- RbO3Br (11-20) surface in R3m, No. 160, thickness t = 6.1 Å: PBE0@PBE calculated minimum vertical band gap 6.846 eV
- NiCu (11-20) surface in P-6m2, No. 187, thickness t = 6.2 Å: PET-OMat-S (machine-learned potential) surface energy γ 2.09 J m⁻²
- ScTaO4 in Cmmm, (100) surface, 6.7 Å film: MACE-MPA-0 (machine-learned potential) surface energy γ 1.26 J m⁻²
- ordered W0.5Mo0.5Se2 in P-6m2, No. 187, neutral W-on-Mo antisite defect, pure-element reservoirs, 24-atom supercell: PET-OMat-S+D3(BJ) (machine-learned potential) formation enthalpy 0.39 eV
- PbSn4Se5 in I4/mmm, (110) surface, 6.0 Å film: PBE (remark: doubtful: it includes the strain energy of another functional's geometry) surface energy γ 0.08 J m⁻²
- Y2Sc3N5 in Immm, No. 71: PBE unit-cell edge length a 3.307 Å, length of lattice vector b 4.698 Å, cell parameter along the c axis 16.57 Å, ρ 4.938 g cm⁻³, mean nearest-neighbour distance 2.302 Å, minimum nearest-neighbour distance 2.245 Å
- Sb3GaSeS3Te2 in Cm, No. 8: r²SCAN+D3(BJ) average volume per atom 26.8 A^3/atom
- TiO2 in Pnma, No. 62: PBE unit-cell edge length a 5.983 Å, length of lattice vector b 3.775 Å, cell parameter along the c axis 9.063 Å, ρ 2.591 g cm⁻³, mean nearest-neighbour distance 1.844 Å, minimum nearest-neighbour distance 1.787 Å [measured: TiO2 (phase not stated): density = 4.26 g/cm³ (theoretical density)]
- Ge3C5 in P-43m, No. 215: PBEsol reciprocal of the direction-averaged inverse hole effective mass 0.527 m_e
- hcp Cd (0001) surface in P63/mmc, No. 194, thickness t = 10.6 Å: SCAN (remark: doubtful: the k-mesh, or the interpolation on it, may be too coarse) DOS within ~0.2 eV of EF 0.223 states/eV per atom
- HfO2 (100) surface in Pca21, No. 29, thickness t = 7.8 Å: HSE06@PBE CBM depth below vacuum 2.42 eV [measured: HfO2 (phase not stated): electron affinity = 2.7 eV]
- ordered NiGe0.5Si0.5 (100) surface in P21, No. 4, thickness t = 9.2 Å: PBEsol DOS within ~0.2 eV of EF 0.383 states/eV per atom
- ordered MoSe0.5Te1.5 in P3m1, No. 156, Cl on the Te site (site 1 of 3), substitution level 1/12: PET-MAD-S 1.6 (machine-learned potential) (remark: doubtful: it includes the strain energy of another functional's geometry) energy of substitution -0.33 eV
- ordered Mg0.5Zn0.5O in Cm, No. 8, neutral missing O atom (site 5 of 8), pure-element reservoirs, 32-atom supercell: SevenNet-0 (machine-learned potential) formation enthalpy 5.51 eV
- PbSnSTe (100) surface in Pmmn, No. 59, thickness t = 4.4 Å: r²SCAN E_vac − E_VBM 4.48 eV
- ferroelectric LiTaO3: PET-OMat-S (machine-learned potential) average volume per atom 10.8 A^3/atom [measured: volume = 10.57 Å³/atom (293 K, diffraction)]
- KAg3Se2 in C2/m, No. 12, neutral missing Se atom (site 2 of 2), 36-atom host supercell: PBE0 calculated max. energy gap near EF 2.104 eV, calculated energy gap between occupied and unoccupied states 2.104 eV [measured: undoped KAg3Se2 (C2/m): optical gap = 1.0 eV (roughly, an indirect gap, at an unstated temperature, by UV–vis spectroscopy)]
- Al4GeO8 in C2/m: PBEsol reciprocal of the direction-averaged inverse hole effective mass 3.972 m_e, shear modulus (VRH average) 99.66 GPa, Young's modulus E in the Hill approximation 252.6 GPa, Voigt-Reuss-Hill Poisson ratio ν_VRH 0.267, longitudinal sound speed in the polycrystalline material 8.911 km/s
- rhombohedral NaNbO3 (11-20) surface in R3c, No. 161, thickness t = 11.0 Å: PBEsol surface energy γ 0.93 J m⁻²
- NaSnP (11-20) surface in P63mc, No. 186, thickness t = 5.9 Å: TPSS CBM depth below vacuum 3.11 eV
- ordered In0.6Al0.4P0.4As0.6 in Cm, No. 8, Ge on the In site (next to 1 As and 3 P), substitution level 1/9: PET-OMat-S+D3(BJ) (machine-learned potential) energy of substitution 0.80 eV
- NbMoSe4, Ga substituting for Nb in a sheet, 25% Ga: PBEsol geometric thickness (center to center of the outermost atoms) 3.418 Å, mean dopant-site bond length (CN = 6) 2.607 Å, relative variation of the area per atom -0.386 %
- Cd2ZnS3 in P3m1, No. 156, As on the S site (next to 4 Cd), substitution level 1/12: r²SCAN unit-cell edge length a 4.017 Å, cell parameter along the c axis 10.13 Å, mean dopant-site bond length (CN = 4) 2.584 Å, relative change in volume per atom 0.742 %
- PtCu3Al8 in C222, neutral Al-on-Cu antisite (site 2 of 3), 36-atom cell: PBEsol DOS within ~0.4 eV of EF 0.358 states/eV per atom
- CoAl3 (11-20) surface in R-3m, No. 166, thickness t = 4.2 Å: LDA work function 4.08 eV
- 2H-WTe2, nanosheet, 1-layer slab: rVV10 reciprocal of the direction-averaged inverse hole effective mass 0.422 m_e
- ordered Si0.5Ge0.5 in Imm2, No. 44, neutral H in an interstitial position, 32-atom host supercell: PBEsol calculated energy gap between occupied and unoccupied states 0.000 eV
- IrPdGe in P4/nmm, No. 129, Au on the Pd site, substitution level 1/8: optB86b-vdW DOS within ~0.4 eV of EF 0.615 states/eV per atom
- GeSi2N4 (010) surface in P21/m, No. 11, thickness t = 5.9 Å: PBE+D3(BJ) (remark: doubtful: it includes the strain energy of another functional's geometry) surface energy γ 2.64 J m⁻²
- ordered Ta0.5Nb0.5N in P-6m2, No. 187: optB88-vdW DOS within ~0.2 eV of EF 0.191 states/eV per atom, Fermi velocity averaged over the Fermi surface 4.230 10⁵ m/s
- ordered RuP0.5As0.5 (010) surface in Pmn21, No. 31, thickness t = 5.6 Å: PBEsol DOS within ~0.2 eV of EF 1.142 states/eV per atom
- TaGe2 in P3212, No. 153, neutral Ge-on-Ta antisite defect, tantalum-rich, 27 atoms/cell: PET-MAD-S 1.6 (machine-learned potential) formation enthalpy 3.71 eV